Computed values

* BiSbTe [P3m1]: DFT (PBEsol) cell parameter a 4.380 Å, c 17.55 Å, ρ 7.831 g/cm³, avg. NN distance rNN 3.034 Å, minimum nearest-neighbour distance 2.989 Å
* In4N3P [P-43m], silicon on the phosphorus site (SiP), substitution level 1/4: r2SCAN meta-GGA cell parameter a 5.238 Å, mean distance between the dopant and its 4 nearest neighbours 2.457 Å, per-atom volume change ΔV/V0 0.704 %
* ordered WSe1.5Te0.5 [Pmn21]: rev-vdW-DF2 cell parameter a 3.360 Å, b 5.809 Å, c 13.44 Å, ρ 9.270 g/cm³, avg. NN distance rNN 2.578 Å, average interlayer spacing 6.719 Å
* ordered ZnS0.6Se0.4 [Cm], bromine on the sulfur site (BrS) (site 2 of 3), substitution level 1/9: DFT (PBEsol) cell parameter a 6.770 Å, b 3.908 Å, c 16.13 Å, mean distance between the dopant and its 4 nearest neighbours 2.652 Å, per-atom volume change ΔV/V0 3.436 %
* B4N2AsP [P1], carbon on the nitrogen site (CN) (site 1 of 2), doped with 25% carbon: DFT (PBEsol) cell parameter a 3.277 Å, b 5.084 Å, c 5.574 Å, mean distance between the dopant and its 3 nearest neighbours 1.537 Å, per-atom volume change ΔV/V0 1.168 %
* MgIn2Sb [Cm]: DFT (PBEsol) cell parameter a 9.528 Å, b 4.105 Å, c 5.487 Å, ρ 6.130 g/cm³, avg. NN distance rNN 2.952 Å, average distance between Sb and its 7 nearest neighbours 3.088 Å
* MoVS4 [P-3m1]: PBE+D3(BJ) cell parameter a 3.146 Å, c 23.63 Å
* In6P3As2Sb [P-4m2]: DFT (PBEsol) cell parameter a 4.284 Å, c 18.16 Å
* PtNiSi2 [Pmn21], (010) biaxial strain ε∥ = -3.6%, ordered-cell indexing: DFT (PBE) cell parameter a 3.395 Å, b 5.623 Å, c 5.627 Å
* defect stannite zinc indium selenide: r2SCAN meta-GGA cell parameter a 5.809 Å, c 11.43 Å, ρ 5.259 g/cm³, avg. NN distance rNN 2.510 Å, average distance between Se and its 3 nearest neighbours 2.561 Å [measured: a = 5.71, c = 11.449 Å (defect zincblende, MgIn2Te4 type); ZnIn2Se4 (defect chalcopyrite, I-4): density = 5.36 g/cm³ (298 K)]
* pyrargyrite (silver thioantimonite), magnesium on the antimony site (MgSb), substitution level 1/4: DFT (PBE) cell parameter a 10.96 Å, c 9.543 Å, mean distance between the dopant and its 3 nearest neighbours 2.377 Å, per-atom volume change ΔV/V0 -0.251 %
* Ga3PSb2 [P3m1]: DFT (PBE) cell parameter a 4.220 Å, c 20.89 Å
* A15 trivanadium silicide [Pm-3n], arsenic on the silicon site (As(Si)), doped with 12.5% arsenic: DFT (PBE) cell parameter a 4.707 Å, mean distance between the dopant and its 12 nearest neighbours 2.656 Å, per-atom volume change ΔV/V0 0.276 %
* rock-salt tantalum carbide [Fm-3m]: DFT (PBEsol) cell parameter a 4.440 Å, ρ 14.65 g/cm³, avg. NN distance rNN 2.220 Å, average distance between Ta and its 6 nearest neighbours 2.220 Å [measured: a = 4.455 Å, density = 14.65 g/cm³ (cubic, single crystal, 298 K)]
* K3B2Nb3O12 [P31m], cesium on the potassium site (CsK), substitution level 1/6: r2SCAN meta-GGA cell parameter a 8.826 Å, c 3.976 Å, mean distance between the dopant and its 17 nearest neighbours 3.141 Å, per-atom volume change ΔV/V0 1.002 %
* ordered PbSe0.5Te0.5 [R-3m], arsenic on the selenium site (AsSe), substitution level 1/7: DFT (PBEsol) cell parameter a 4.415 Å, c 21.79 Å, mean distance between the dopant and its 6 nearest neighbours 2.970 Å, per-atom volume change ΔV/V0 -1.189 %